DFT results

Task: estimate the HSE result for tetragonal BaSrAu3Al4As (No. 115) (SL with (m, n) = (2, 2)).
Answer: calculated band gap 0.0 eV

Q: What does AM05 give for MoSi2-type Au2Al (I4/mmm)?
A: The calculated band gap is 0.0 eV.
In the lab, Au2Al (phase not stated) shows a band gap of 0 eV (metallic, no gap).

Task: estimate the N12 result for tetragonal MgAlY6C2 (magnesium aluminum yttrium carbide) (No. 123) (SL with (m, n) = (1, 1)).
Answer: calculated band gap 0.0 eV

Q: What does HSE06+D3 give for orthorhombic AgC2N3 (No. 63) (remark: doubtful: two programs disagree under rev-vdW-DF2)?
A: The calculated band gap is 4.3 eV.

Q: What does WC give for hexagonal intermetallic CoPtNi (No. 187)?
A: The calculated band gap is 0.0 eV.

Q: What does PBEsol+U give for cubic Sr2FeRuO6 (strontium iron ruthenium oxide) (No. 225)?
A: The calculated band gap is 0.0 eV.

Task: estimate the GGA-PBEsol result for rhombohedral Pb4SSeTe2 (No. 166).
Answer: calculated band gap 0.4 eV

Q: What does HSE give for orthorhombic intermetallic TaMoRhCu5 (No. 38) (SL with (m, n) = (1, 1))?
A: The calculated band gap is 0.0 eV.

Q: What does r2SCAN-L give for FrCdAs (P-6m2)?
A: The calculated band gap is 0.0 eV.

Task: estimate the rSCAN result for trigonal Ru2SiGe (No. 164) (SL with (m, n) = (3, 3)).
Answer: calculated band gap 0.0 eV
As measured, RuSi0.5Ge0.5 (alloy, P213) has a band gap of 0.2 eV (electrical transport).

Q: What does GGA-PBEsol give for orthorhombic YAsTe (No. 62)?
A: The calculated band gap is 0.0 eV.

Q: What does WC give for PtAuIn3 (P2/m) (1 + 1 superlattice)?
A: The calculated band gap is 0.0 eV.

Q: What does r2SCAN+D3(BJ) give for trigonal Sn4S2Se5Te (No. 156)?
A: The calculated band gap is 0.0 eV.

Q: What does rSCAN give for LuCuSi (P63/mmc)?
A: The calculated band gap is 0.0 eV.

Task: estimate the HSE result for orthorhombic HfPdSi (hafnium palladium silicide) (No. 62).
Answer: calculated band gap 0.0 eV

Q: What does r²SCAN give for cubic CdSe (cadmium selenide) (No. 225)?
A: The calculated band gap is 0.0 eV.
Measurements on CdSe (P63mc) find a band gap of 1.74 eV (300 K).